crystal; space group; case; functional; remark; result; measured
orthorhombic InTaO₄; Cmmm, orthorhombic; -; mBJ; -; hole mass (harmonic mean over directions) 2.250 m_e; -
tetragonal Hf₃ZrO₈; P4̄m2, tetragonal; -1.2% biaxial strain in the (001) plane; DFT-PBE; -; "energy relative to the unstrained cell 6.048 meV/atom; mean in-plane stress, positive in tension -6.934 GPa"; -
orthorhombic CdMg₃STe₃; Pmm2, orthorhombic; -; DFT-PBE; -; "density 3.947 g/cm³; mean distance to the nearest neighbour 2.663 Å; lattice constant a 4.478 Å; lattice constant b 9.004 Å; lattice constant c 6.263 Å; mean distance from the Mg site to its 4 nearest neighbours 2.714 Å"; -
L10 FePt; -; -; optB88-vdW; without LO-TO splitting; highest zone-center phonon 226 cm-1; -
CdTe; -; -; CHGNet 0.3.0 (machine-learned potential); -; volume 37 Å³/atom; volume 34.01 Å³/atom (diffraction)
rhombohedral GeC; R3m, rhombohedral; -; DFT-PBEsol; -; formation energy 0.4 eV/atom; -
InN; -; -; r2SCAN0; -; theoretical smallest direct gap 1.590 eV; band gap 0.7 eV (photoluminescence)
Cd3Se2Te; P-3m1; -; DFT-HSE06; -; theoretical band gap 0.0 eV; -